Simulation summary

At the r²SCAN level, the (1 1 0) facet of Cs3CoF6 (Fm-3m) (film thickness 10.2 Å) (remark: not the ground state; doubtful: the run may have ended in a false, metastable or unconverged electronic or spin state) shows a largest spin moment on one atom of 3.105 μB. At the WC level, a N dopant on an O site in Bi2O2S (I4/mmm) (1 out of 10) shows a largest spin moment on one atom of 0.212 μB. According to PBEsol+U, Mn2V2O7 (C2/m) has a largest spin moment on one atom of 4.474 μB. When Mn2V2O7 (alpha, triclinic, P-1) is measured, the ordered moment is 5.19 μB (single crystal, for Mn, 4 K, single-crystal neutron diffraction refinement). At the rVV10 level, NiPS3 (C2/m) shows a largest spin moment on one atom of 1.178 μB. In the lab, it shows an ordered moment of 1.05 μB (monoclinic layered honeycomb, for Ni, quoted from earlier experiment).